[r²SCAN] orthorhombic CaCl2 (Pnnm): r2SCAN-calculated ε_inf = 2.71
[r²SCAN] PbHf2O5 (C2/m): r2SCAN-calculated ε_inf = 4.91
[r²SCAN] CaLa₄O₁₃Si₃ (P6₃, #173): r2SCAN-calculated ε_inf = 3.54
[r²SCAN] CsF₆P (Pa3̄, #205): r2SCAN-calculated ε_inf = 1.87
[r²SCAN] Ca₂O₆SbSc (R3, #146): r2SCAN-calculated ε_inf = 3.84
[r²SCAN] GaNaTe₂ (I4/mcm, #140): r2SCAN-calculated ε_inf = 8.07
[r²SCAN] spinel Ga₂O₄Zn (Fd3̄m, #227): r2SCAN-calculated ε_inf = 3.85; vs expt.: electronic permittivity 3.78 (single crystal, infrared ellipsometry)
[r²SCAN] BBaBiS₄ (C2/m, #12): r2SCAN-calculated ε_inf = 5.82
[r²SCAN] CaBe2N2 (I4/mcm): r2SCAN-calculated ε_inf = 4.77
[r²SCAN] double perovskite Ca₂MgO₆Te: r2SCAN-calculated ε_inf = 3.45
[r²SCAN] Na₂O₇S₂ (C2, #5): r2SCAN-calculated ε_inf = 2.19
[r²SCAN] KAgTe (P4/nmm): r2SCAN-calculated ε_inf = 5.97
[r²SCAN] AuBaFTe (Cmme, #67): r2SCAN-calculated ε_inf = 5.83
[r²SCAN] AgAsK₂ (Cmcm, #63): r2SCAN-calculated ε_inf = 6.27
[r²SCAN] FLi₄O₄P (P2₁, #4): r2SCAN-calculated ε_inf = 2.31
[r²SCAN] double perovskite Ba₂MgO₆Te: r2SCAN-calculated ε_inf = 3.73